Simulation summary

According to r2SCAN, Ag2HgSI2 (Cmc21) has an incompressibility of 26 GPa.
According to HISS+SOC, the (010) KCaBrI2 surface (P21/m, No. 11) (9.2 Å film) has a computed E_g^dir of 4.953 eV.
According to r2SCAN, Ca2MgAu3Al4 (C222, No. 21) has a density of electronic states g(E) within roughly 0.4 eV on either side of the Fermi level of 0.467 states/eV per atom.
According to optB88-vdW, the (100) PdGa3 surface (Cmcm, No. 63) (8.5 Å film) (remark: doubtful: it includes the strain energy of another functional's geometry) has a γ_surf of 0.93 J m-2.
At the PBEsol level, La3Al3Ga (Imm2, No. 44) shows a density of electronic states g(E) within roughly 0.4 eV on either side of the Fermi level of 1.015 states/eV per atom, a shear modulus (VRH average) of 19.99 GPa, an E_Hill of 53.07 GPa, a highest Gamma-point phonon wavenumber of the calculated cell of 359.6 1/cm, a mixing energy relative to La3Ga4 and La3Al4 in the Immm structure of -2.697 meV atom⁻¹ and a polycrystalline Poisson's ratio ν (Hill average) of 0.328.
At the LDA level, Cs2SnZn2Te4 (C2/m) (remark: doubtful) shows an electron effective mass m* of 0.37 m_0.
At the PBEsol level, GdFe2B2 (I4/mmm, No. 139) shows an a-axis length of 3.580 Å, a lattice parameter c of 9.411 Å, a density of 8.002 g/cm3, a mean nearest-neighbor separation of 2.173 Å and a shortest interatomic distance of 1.979 Å. Measurements on it find a = 3.558, c = 9.507 Å.
According to HSE06, Cs2GeF2Br3Cl (Fmm2) has an average distance between each Br atom and its closest neighbour of 2.485 Å.
According to optPBE-vdW, Sc2SbSe (Pnma, No. 62) has a density of electronic states g(E) within roughly 0.4 eV on either side of the Fermi level of 0.535 states/eV per atom.
According to PBEsol+D3, a P atom occupying a C lattice site (site 2 of 4) in SnSi5C6 (R3, No. 146) (1 in 24) (remark: doubtful: it includes the strain energy of another functional's geometry) has a substitutional energy of 1.94 eV.
According to r2SCAN, a neutral Y vacancy in Y2Co17 (R-3m) (38-atom cell) has an average outward displacement of the defect's nearest neighbors of -0.025 Å and a greatest distance moved by any host atom of 0.069 Å.
According to PBEsol, a Pd atom occupying an Au lattice site (site 1 of 2) in Sr4Au3Bi (I4/mmm, No. 139) (1 in 15) has a density of electronic states g(E) within roughly 0.4 eV on either side of the Fermi level of 0.485 states/eV per atom.
At the PBEsol level, Mg substituting for Ag in AgCuGa4 (P4/mmm) (1 in 4) shows a substitutional energy of 0.37 eV.
At the optB88-vdW level, a neutral Te vacancy (site 2 of 2) in SrPdTe (P-6m2) (36-atom cell) shows a density of electronic states g(E) within roughly 0.4 eV on either side of the Fermi level of 0.151 states/eV per atom.
According to PBEsol+DMFT, the (110) surface of WRh (P4/mmm) (5.8 Å film) has a long-time d-shell moment in the paramagnet (maximum over sites) of 0.078 μ_B, a max. d-shell μ_inst of 1.276 μ_B and a quasiparticle mass renormalization of 1.058.
At the r²SCAN+SOC level, a Br atom occupying a S lattice site in ordered Sc2AsSe0.5S0.5 (P2/m, No. 10) (1 in 4) (remark: doubtful: it includes the strain energy of another functional's geometry) shows a substitutional energy of 1.79 eV.